{"compound": "TiZrS3Se", "space_group": "Cm, monoclinic", "system": "on the lattice of HfZrS3Se", "method": "r²SCAN+D3(BJ)", "remark": "without LO-TO splitting", "highest-frequency Γ mode without LO–TO splitting [cm⁻¹]": 323}
{"compound": "Al3As2Sb", "space_group": "P3m1, trigonal", "method": "PET-MAD-S 1.6 (machine-learned potential)", "remark": "without LO-TO splitting", "highest-frequency Γ mode without LO–TO splitting [cm⁻¹]": 367}
{"compound": "Ga3AlSbAs3", "space_group": "Pmm2", "method": "r²SCAN", "remark": "without LO-TO splitting", "highest-frequency Γ mode without LO–TO splitting [cm⁻¹]": 368}
{"compound": "Pd10ZnIn", "space_group": "C2/m, monoclinic", "method": "GGA-PBEsol", "remark": "without LO-TO splitting", "highest-frequency Γ mode without LO–TO splitting [cm⁻¹]": 227}
{"compound": "ScVO4", "space_group": "P2/c, monoclinic", "system": "at 12 GPa", "method": "r²SCAN", "remark": "without LO-TO splitting", "highest-frequency Γ mode without LO–TO splitting [cm⁻¹]": 901, "lab value": "ScVO4 (I41/a) at ambient pressure: highest zone-centre phonon = 826.1 cm⁻¹ (powder, Raman)"}
{"compound": "Sb3Al2N5", "space_group": "I-4m2, tetragonal", "system": "on the lattice of In3Al2N5", "method": "HSE", "remark": "without LO-TO splitting", "highest-frequency Γ mode without LO–TO splitting [cm⁻¹]": 751}
{"compound": "AuRhO2", "space_group": "R-3m, rhombohedral", "method": "GGA-PBEsol", "remark": "doubtful: two programs disagree under PBEsol; without LO-TO splitting", "highest-frequency Γ mode without LO–TO splitting [cm⁻¹]": 636}
{"compound": "LiY2AuO2Te2", "space_group": "P-4m2, tetragonal", "system": "+0.8% uniaxial strain along [100]", "method": "GGA-PBEsol", "remark": "without LO-TO splitting", "highest-frequency Γ mode without LO–TO splitting [cm⁻¹]": 468}
{"compound": "Sn7C", "space_group": "Pmm2, orthorhombic", "system": "+0.75% uniaxial strain along [001]", "method": "HSE", "remark": "without LO-TO splitting", "highest-frequency Γ mode without LO–TO splitting [cm⁻¹]": 521}
{"compound": "AgTlSSe", "space_group": "I212121, orthorhombic", "method": "PET-OMat-S (machine-learned potential)", "remark": "without LO-TO splitting", "highest-frequency Γ mode without LO–TO splitting [cm⁻¹]": 236}
{"compound": "Cd5MgSSe5", "space_group": "R3", "method": "PET-MAD-S 1.6 (machine-learned potential)", "remark": "without LO-TO splitting", "highest-frequency Γ mode without LO–TO splitting [cm⁻¹]": 282}
{"compound": "BeHgZn2S4", "space_group": "I-42m, tetragonal", "method": "PET-OMat-S (machine-learned potential)", "remark": "without LO-TO splitting", "highest-frequency Γ mode without LO–TO splitting [cm⁻¹]": 516}
{"compound": "YSc2S3", "space_group": "P-3m1, trigonal", "method": "GGA-PBEsol", "remark": "without LO-TO splitting", "highest-frequency Γ mode without LO–TO splitting [cm⁻¹]": 320}
{"compound": "2H-WS2", "space_group": "P63/mmc, hexagonal", "system": "+3.38% shear strain between [11-20] and [0001]", "method": "MACE-MPA-0+D3(BJ) (machine-learned potential)", "remark": "without LO-TO splitting", "highest-frequency Γ mode without LO–TO splitting [cm⁻¹]": 441, "lab value": "unstrained WS2 (P63/mmc): highest zone-centre phonon = 438.3 cm⁻¹ (powder, 300 K, infrared reflectance)"}
{"compound": "In3AlSb2As2", "space_group": "C2, monoclinic", "system": "at 2 GPa", "method": "HSE", "remark": "without LO-TO splitting", "highest-frequency Γ mode without LO–TO splitting [cm⁻¹]": 352}
{"compound": "zinc-blende SiGe", "space_group": "F-43m", "system": "+0.75% uniaxial strain along [110]", "method": "WC", "remark": "without LO-TO splitting", "highest-frequency Γ mode without LO–TO splitting [cm⁻¹]": 409, "lab value": "Si0.5Ge0.5 (diamond-type random alloy, Fd-3m): highest zone-centre phonon = 490 cm⁻¹ (film, 300 K, Raman scattering)"}
{"compound": "KHI2", "space_group": "C2/c", "method": "r²SCAN+rVV10", "remark": "without LO-TO splitting", "highest-frequency Γ mode without LO–TO splitting [cm⁻¹]": 886}
{"compound": "YCu5Te", "space_group": "P4/mmm, tetragonal", "method": "PET-OMat-S (machine-learned potential)", "remark": "without LO-TO splitting", "highest-frequency Γ mode without LO–TO splitting [cm⁻¹]": 199}
{"compound": "B7N6As", "space_group": "R3m, rhombohedral", "method": "PET-OMat-S (machine-learned potential)", "remark": "without LO-TO splitting", "highest-frequency Γ mode without LO–TO splitting [cm⁻¹]": 1198}
{"compound": "TaRuNiCu", "space_group": "Pmmm", "system": "-2.4% biaxial strain in the (001) plane, other dimensions held", "method": "r²SCAN", "remark": "without LO-TO splitting", "highest-frequency Γ mode without LO–TO splitting [cm⁻¹]": 283}
{"compound": "BeCdO2", "space_group": "I-42d, tetragonal", "system": "at 4.5 GPa", "method": "GGA-PBEsol", "remark": "without LO-TO splitting", "highest-frequency Γ mode without LO–TO splitting [cm⁻¹]": 734}
{"compound": "CsLiPdF6", "space_group": "P312, trigonal", "method": "GGA-PBEsol", "remark": "without LO-TO splitting", "highest-frequency Γ mode without LO–TO splitting [cm⁻¹]": 596}
{"compound": "PbB2GeO6", "space_group": "R-3, rhombohedral", "method": "GGA-PBEsol", "remark": "without LO-TO splitting", "highest-frequency Γ mode without LO–TO splitting [cm⁻¹]": 1219}
{"compound": "D022 TaAl3", "system": "-1.5% biaxial strain in the (100) plane, other dimensions held", "method": "HSE", "remark": "without LO-TO splitting", "highest-frequency Γ mode without LO–TO splitting [cm⁻¹]": 379}
{"compound": "HfSnSe2Te2", "space_group": "C2/m, monoclinic", "method": "rev-vdW-DF2", "remark": "without LO-TO splitting", "highest-frequency Γ mode without LO–TO splitting [cm⁻¹]": 189}
{"compound": "HgCd3O4", "space_group": "Pmmm, orthorhombic", "method": "BEEF-vdW", "remark": "without LO-TO splitting", "highest-frequency Γ mode without LO–TO splitting [cm⁻¹]": 369}
{"compound": "BaBiSe3", "space_group": "C2/m, monoclinic", "method": "PET-OMat-S (machine-learned potential)", "remark": "without LO-TO splitting", "highest-frequency Γ mode without LO–TO splitting [cm⁻¹]": 220}
{"compound": "TlGaSSe", "space_group": "C2/m, monoclinic", "system": "+3% uniaxial strain along [100], other dimensions held", "method": "r²SCAN+rVV10", "remark": "without LO-TO splitting", "highest-frequency Γ mode without LO–TO splitting [cm⁻¹]": 294}
{"compound": "Hg3SSe2", "space_group": "P3m1", "system": "-2.4% uniaxial strain along [11-20]", "method": "Stillinger-Weber (force field)", "remark": "without LO-TO splitting", "highest-frequency Γ mode without LO–TO splitting [cm⁻¹]": 341}
{"compound": "TaW3CN3", "space_group": "P3m1", "method": "SevenNet-0 (machine-learned potential)", "remark": "without LO-TO splitting", "highest-frequency Γ mode without LO–TO splitting [cm⁻¹]": 870}
{"compound": "MgScCu2", "space_group": "Fm-3m, cubic", "system": "+2% biaxial strain in the (111) plane, other dimensions held", "method": "HSE", "remark": "without LO-TO splitting", "highest-frequency Γ mode without LO–TO splitting [cm⁻¹]": 258}
{"compound": "SrLaAg2Ga2", "space_group": "P-3m1", "system": "-1.2% uniaxial strain along [11-20]", "method": "r²SCAN", "remark": "doubtful: the k-mesh, or the interpolation on it, may be too coarse; without LO-TO splitting", "highest-frequency Γ mode without LO–TO splitting [cm⁻¹]": 165}